Simulation summary

When Cu at the Cd position in trigonal CdHg2S3 (P3m1) (on 1 of 4 sublattice sites) is calculated with DFT (PBE), the lattice parameter along the a axis is 4.185 Å, the cell length c is 10.23 Å, the mean dopant-site bond length (CN = 4) is 2.341 Å and the per-atom volume change ΔV/V0 is -3.305 %. When a sheet of InGaSe2 is calculated with DFT (PBE) (remark: doubtful), the ionization potential (IP) is 5.98 eV. We ran HSE03 on Sb at the As position in rhombohedral Al4P3As (R3m) (on 1 of 4 sublattice sites) and found that its calculated largest Eg near the Fermi energy is 1.342 eV and its calculated HOMO-LUMO gap is 1.342 eV. When a slab cut parallel to the (001) plane of TaSi2 (ca. 9 Å thick, outermost tantalum exchanged for niobium) is calculated with DFT (PBE), the average nearest-neighbor distance ⟨dNN⟩ is 2.569 Å, the distance between the outermost atomic planes is 6.648 Å and the nearest-neighbor distance between a substituted site and the rest of the film is 2.544 Å. When α-LiFeO2-type LiInO2 is calculated with r2SCAN meta-GGA, the lattice parameter along the a axis is 4.335 Å and the cell length c is 9.275 Å. As measured, it has a = 4.312, c = 9.342 Å (single crystal, diffraction). We ran vdW-DF-C09 on trigonal PtSeTe (P3m1) (remark: doubtful) and found that its D(E) averaged from about 0.4 eV below to about 0.4 eV above EF is 0.330 states/eV per atom. When the (11-20) surface of CrP (P63/mmc) (7.6 Å film) is calculated with DFT-LDA (remark: doubtful), the D(E) averaged from about 0.2 eV below to about 0.2 eV above EF is 0.839 states/eV per atom. When the (11-20) surface of SnSi2Ge3 (P3m1) (6.0 Å film, hydrogen-capped) is calculated with r2SCAN meta-GGA, the calculated band gap is 1.71 eV.